Calculated properties

LDA+U gives LiNbO3-type MgTiO$_3$ [R3c, No. 161] (under uniaxial strain of +2% in the [11$\bar{2}$0] direction, other dimensions fixed) a computed energy band gap of 3.8 eV. In experiments on unstrained MgTiO3 (R-3), the band gap is 3.7 eV (298 K).
DFT (PBEsol) predicts that ScAgIn [Amm2] has a computed energy band gap of 0.0 eV.
WC gives BaCa2ZnO4 [Cmmm] a computed energy band gap of 2.1 eV.
hybrid DFT (HSE06) gives CuAgBi$_2$O$_4$ [C2/m, No. 12] a computed energy band gap of 2.4 eV.
optB88-vdW+U gives L21 GdPd$_2$In (-1% (001) biaxial strain) a computed energy band gap of 0.0 eV.
DFT (LDA) predicts that Cu2CrS4 [I-42m] (at 2 GPa) has a computed energy band gap of 0.2 eV.
r²SCAN+SOC gives V$_2$Os [P$\bar{3}$m1, No. 164] (cell parameters taken from Nb$_2$Os) a computed energy band gap of 0.0 eV.
DFT (r2SCAN) gives Sc$_3$TiBi$_2$P$_2$ [P3m1, No. 156] a computed energy band gap of 0.0 eV.
hybrid DFT (HSE06) predicts that ordered HgSe$_{0.8}$Te$_{0.2}$ [R3m, No. 160] (cell parameters taken from Cd$_5$Se$_4$Te) has a computed energy band gap of 0.0 eV.
hybrid DFT (HSE06) gives MgZn$_2$SSe$_2$ [I$\bar{4}$m2, No. 119] (+3% (100) biaxial strain) a computed energy band gap of 2.7 eV.
DFT (LDA) gives ordered CdS$_{0.75}$Se$_{0.25}$ [I4/mmm, No. 139] (+2% strain applied along the [100] axis) a computed energy band gap of 0.0 eV.
hybrid DFT (HSE06) predicts that Pt$_5$Au [P4/mmm, No. 123] (under 5 GPa pressure) has a computed energy band gap of 0.0 eV.
DFT (PBEsol) gives InAlPSb [Pmm2, No. 25] a computed energy band gap of 0.3 eV.
hybrid DFT (HSE06) gives SrZrF$_6$ [Fm$\bar{3}$m, No. 225] a computed energy band gap of 9.4 eV.
M06-SX gives SrPt2ZnIn [I-4m2] a computed energy band gap of 0.0 eV.
N12 predicts that Mg2H2O3 [P-3m1] (-3% uniaxial strain along [11-20]) has a computed energy band gap of 4.2 eV.
LDA+SOC predicts that SnGe$_5$Se$_5$Te [P3m1, No. 156] (under 1.5 GPa pressure) (remark: doubtful: the gap is so narrow that the bands may be crossed or inverted) has a computed energy band gap of 0.1 eV.
DD-r²SCANH predicts that Cu2CdSiS4 [Pmn21] has a computed energy band gap of 2.5 eV. Measurements on it find a band gap of 2.45 eV (wurtz-stannite, 300 K, indirect).
hybrid DFT (HSE06) gives LuZrF$_6$ [Fm$\bar{3}$m, No. 225] a computed energy band gap of 0.0 eV.
hybrid DFT (HSE06) gives Mg$_2$RhAl$_3$ [P6$_3$/mmc, No. 194] a computed energy band gap of 0.0 eV.
mTASK gives SrCaNI [P$\bar{3}$m1, No. 164] (-1.5% (0001) biaxial strain) a computed energy band gap of 3.6 eV.
HSE06+D3(BJ) gives Si3GeS6Se2 [P1] a computed energy band gap of 2.9 eV.
DD-r²SCANH predicts that Al$_2$TeSe$_4$ [I4/m, No. 87] (+1% (001) biaxial strain) has a computed energy band gap of 2.4 eV.
PBEsol0 predicts that CuGaSeTe [I2$_1$2$_1$2$_1$, No. 24] (+2.4% (100) biaxial strain) has a computed energy band gap of 1.5 eV. When CuGaSeTe (I-42d) is measured, the band gap is 1.5 eV (film, optical transmittance and reflectance).